1. NaLiAuF6 [P-31c, #163]: BLYP (remark: doubtful: it includes the strain energy of another functional's geometry) formation energy -2.02 eV per atom
2. CO2 [P42/mnm]: HSE06+D3 lattice constant c 4.817 Å, density 1.613 g/cm³, mean distance to the nearest neighbour 1.162 Å, shortest distance from C to its first shell of neighbours 1.162 Å, longest distance from C to its first shell of neighbours 1.162 Å; vs experimental value: CO2 (solid, Pa-3): density 1.6 g/cm³
3. RbBaCl3 [R-3, #148], lattice parameters set to RbPbCl3 values: PBEsol+D3 calculated band gap 5.58 eV
4. Sr2Pd2Al [Fdd2, #43]: PET-OMat-S (machine-learned potential) volume 25.1 Å³ per atom; vs experimental value: volume 24.52 Å³/atom (293 K, diffraction)
5. CsKS [Pnma, #62]: hybrid DFT (HSE06) calculated band gap 3.46 eV
6. Li2Ba2AsBi [Ama2]: vdW-DF-C09 (remark: doubtful: it includes the strain energy of another functional's geometry) energy relative to the P-6m2 order -1.719 meV/atom
7. Ta2Co8NiGa [P3m1, #156]: DFT (PBEsol) density of states within about 0.4 eV of the Fermi level 1.342 states/eV per atom, spin polarisation near the Fermi level -14.70 %, largest spin moment on one atom 1.265 μB
8. Nb4SiC3 MAX phase, lattice parameters set to Nb4GaC3 values: DFT (r2SCAN) mean distance to the nearest neighbour 2.284 Å, mean distance from the Si site to its 12 nearest neighbours 2.972 Å
9. CsCl-type IrAl, uniaxial strain ε = +1% along [110]: hybrid DFT (HSE06) calculated band gap 0.00 eV
10. MnRh2Ga4 [P4/mmm, #123]: DFT (PBEsol) density of states within about 0.4 eV of the Fermi level 0.503 states/eV per atom, shear modulus (Hill average) 54.17 GPa, Young's modulus (Hill average) 145.2 GPa, elastic constant C11 247.3 GPa, elastic constant C12 77.54 GPa, elastic constant C13 126.4 GPa
11. BaMoPO6 [P-31c]: PET-OMat-S (machine-learned potential) (remark: without LO-TO splitting) highest zone-center phonon 773 cm⁻¹
12. W2CoAl3 [R-3m], +3% biaxial strain in the (0001) plane, other dimensions held: DFT (r2SCAN) density of states within about 0.2 eV of the Fermi level 0.297 states/eV per atom, energy relative to the unstrained cell 34.42 meV/atom, mean in-plane stress, positive in tension 12.82 GPa